First-principles data

With r2SCAN+D3(BJ), we obtain for CdI2-type HfSe₂ (uniaxial [112̄0] strain of -1%) (remark: without LO-TO splitting) an ω_max(Γ) of 225 1/cm. Calculations on RhMgSb (F4̄3m) with mBEEF yield a heat of formation of -0.66 eV atom⁻¹. With DFT (r2SCAN), we obtain for TiAgNaRb₂Se₄ (C222) (under 2 GPa) a calculated minimum direct band gap of 1.585 eV. With PET-OMAD-S (machine-learned potential), we obtain for AuBr₃ (R3̄m) an atomic volume of 29.5 A^3/atom. In the lab, AuBr3 (P21/c) shows a volume of 30.66 Å³/atom (diffraction). Calculations on CdSnZn2Te4 (I-4) with DFT (PBEsol) yield a m_e* of 0.23 m0. Calculations on Cr₇Ge (Pm3̄) (-0.5% equibiaxial strain in (001)) with DFT (r2SCAN) yield a frequency of the lowest Γ-point optical mode (negative values denote imaginary frequencies) of 161.8 1/cm. With hybrid DFT (HSE06), we obtain for ZrRhPtAu (Pmmm) a frequency of the lowest Γ-point optical mode (negative values denote imaginary frequencies) of 101.1 1/cm. With hybrid DFT (HSE06), we obtain for Sc2RuNi (Fm-3m) an atomic volume of 15.9 A^3/atom. Calculations on Ag₂TiHf (P4mm) with MACE-MPA-0 (machine-learned potential) yield a frequency of the lowest Γ-point optical mode (negative values denote imaginary frequencies) of 111.4 1/cm. Calculations on TiHfN₂S (I4mm) (+1% equibiaxial strain in (001), other strain components zero) with DFT (r2SCAN) yield a strain-induced change in total energy of 3.371 meV atom⁻¹ and a ⟨σ_∥⟩ (tension positive) of 2.905 GPa. With DFT (PBEsol), we obtain for NbLaS₄ (C2/c) (remark: without LO-TO splitting) an ω_max(Γ) of 416 1/cm. With DFT (PBEsol), we obtain for RuCuCaSi₂ (I4̄m2) a second-order elastic constant C33 of 190.8 GPa, a second-order elastic constant C44 of 75.73 GPa, a Poisson's ratio (Voigt–Reuss–Hill average) of 0.279, a v_L (polycrystal) of 6.095 km s⁻¹, a polycrystalline transverse sound velocity of 3.375 km s⁻¹ and a Debye temperature Θ_D from the average sound velocity of 444.2 K. With MS0, we obtain for Li₅PSe (P4/mmm) a heat of formation of -0.99 eV atom⁻¹. Calculations on InSc₂N₃ (P3̄m1) with r2SCAN0 yield a calculated electronic band gap of 3.11 eV. Calculations on ZnTi (P-6m2) with DFT (PBEsol) yield a ρ_0λ along c of 29.87 10⁻¹⁶ Ω m². Calculations on α-WB with DFT (PBEsol) yield an intrinsic resistivity at 300 K of 15.3 μΩ-cm. In experiments on WB (β, orthorhombic Bf CrB-type, Cmcm), the resistivity is 25 μΩ cm. With r2SCAN+D4, we obtain for ZnK₂MgH₄F₂ (I4/mmm) (remark: doubtful: the cell and its end members may not have kept one structure) an enthalpy of mixing ΔH_mix from the Fm3̄m end members MgK₂ZnF₆ and MgK₂ZnH₆ of -4.503 meV atom⁻¹. Calculations on Pb₅Sn₃ (P4̄3m) with DFT-LDA yield a frequency of the lowest Γ-point optical mode (negative values denote imaginary frequencies) of 18.82 1/cm. With PET-OMat-S (machine-learned potential), we obtain for CuLaSi (P6₃/mmc) (remark: without LO-TO splitting) an ω_max(Γ) of 277 1/cm. With r2SCAN+D3(BJ), we obtain for GaSbO4 (F-43m) a heat of formation of -1.39 eV atom⁻¹. With DFT (PBEsol), we obtain for Ga₃BN₂As₂ (Cm) a Debye temperature Θ_D from the average sound velocity of 465.0 K. Calculations on Co₂NiCu₅ (I4/mmm) with PBEsol+DMFT yield a largest long-lived d-shell local moment in the paramagnetic state of 1.491 μ_B, a maximum instantaneous local moment of a d shell of 1.774 μ_B and a quasiparticle mass enhancement of 5.187. Calculations on Ti3Se (R-3c) with PBEsol+U yield an atomic volume of 19.3 A^3/atom. With HISS, we obtain for γ-TeO2 (P212121) (+4.5% shear strain between [010] and [001]) a calculated minimum direct band gap of 5.083 eV. In the lab, unstrained TeO2 (alpha-TeO2 (paratellurite), P41212) shows a smallest direct gap of 3.79 eV (powder, diffuse reflectance spectroscopy). Calculations on WCu2In (P4/mmm) with HSE12s+SOC yield a frequency of the lowest Γ-point optical mode (negative values denote imaginary frequencies) of 93.24 1/cm. Calculations on TaW2Mo (Immm) (at 16 GPa) with TM yield an atomic volume of 15.4 A^3/atom. With DFT (PBEsol), we obtain for AlLuIn₂Se₂S₄ (P1) a mean high-frequency relative permittivity of 9.063 and a long-wavelength index of refraction (isotropic average) of 3.010. Calculations on LaB2C2 (P4/mbm) with MS-B86bl yield an atomic volume of 11.6 A^3/atom. In the lab, it shows a volume of 11.55 Å³/atom (diffraction). With r2SCAN+SOC, we obtain for Zn₄Be₂Se₂TeS₃ (Cm) (remark: doubtful: it includes the strain energy of another functional's geometry) a heat of formation of -0.85 eV atom⁻¹. Calculations on InAl2P3 (Imm2) with hybrid DFT (HSE06) yield a calculated electronic band gap of 2.23 eV. Calculations on YIn₃Sb₂Te₆ (Cm) with hybrid DFT (HSE06) (remark: without LO-TO splitting) yield an ω_max(Γ) of 168 1/cm. With DFT (PBEsol), we obtain for BaLaCuO4 (I4mm) an atomic volume of 13.7 A^3/atom.